Computed values

Compound, Space group, Case, Method, Theoretical smallest direct gap [eV], experiment
M-YTaO4, C2/c, "(010) surface, 16.6 Å film", PBE0@PBE, 6.234, bulk YTaO4 (C2/c): band gap 5.0 eV (transmittance)